Simulation summary

body-centered cubic Ru by BLYP => V/N 14.9 Å³ per atom [measured: Ru (P63/mmc): volume 13.55 Å³/atom (diffraction)]
tetragonal MnFePt3Ni3 in P-4m2, #115 by RPBE => N(E) within ~0.2 eV of E_F 0.609 states/eV per atom, spin polarisation of the electronic states near the Fermi level -32.94 %, largest atomic spin magnetic moment 3.810 μB